Computed values

optB86b-vdW predicts that WAu2 (P6/mmm) has a volume of 16.7 Å³ per atom.

SevenNet-l3i5 (machine-learned potential) predicts that CsLuCl2Br2 (R3m, rhombohedral) (at 2 GPa) has a volume of 32.0 Å³ per atom.

r²SCAN+rVV10 gives NiGeSe2 (P4/nmm, tetragonal) a volume of 21.1 Å³ per atom.

DFT-PBEsol predicts that Fe3InSn2 (P6/mmm, hexagonal) (remark: not the ground state) has a volume of 17.2 Å³ per atom.

DFT-PBEsol predicts that Ir4Co4Si3Ge (Pm, monoclinic) has a volume of 12.1 Å³ per atom.

DFT-PBEsol gives Pt3Cu5 (I-4m2, tetragonal) a volume of 12.8 Å³ per atom.

PET-OMat-S (machine-learned potential) predicts that CoPdCu4Zn6 (I4/mmm, tetragonal) has a volume of 13.1 Å³ per atom.

DFT (r2SCAN) gives Cr3Co (Pm-3n, cubic) (+0.8% uniaxial strain along [001]) (remark: doubtful) a volume of 11.2 Å³ per atom.

mBEEF predicts that LaPd2Sb (Fm-3m, cubic) has a volume of 20.9 Å³ per atom.

LAK gives Na2TlPO4 (I-42m, tetragonal) a volume of 14.5 Å³ per atom.

DFT-PBEsol predicts that BaSrCo2O6 (P4/mmm, tetragonal) (started as P4/mmm) has a volume of 11.3 Å³ per atom.

DFT (r2SCAN) gives Hf2TaCo9 (R-3m, rhombohedral) (+1.5% biaxial strain in the (0001) plane) a volume of 12.5 Å³ per atom.

DFT (r2SCAN) gives Zn6SnSSe6 (R3m, rhombohedral) a volume of 26.0 Å³ per atom.

MACE-MPA-0 (machine-learned potential) gives TaCu5 (P4/mmm, tetragonal) a volume of 13.0 Å³ per atom.

DFT-PBEsol gives InGeP (P3m1, trigonal) (-0.75% biaxial strain in the (0001) plane) a volume of 24.3 Å³ per atom.

rigid-ion Morse (force field) predicts that B2 strontium monoxide has a volume of 14.9 Å³ per atom. In experiments on SrO (Fm-3m), the volume is 17.01 Å³/atom (diffraction).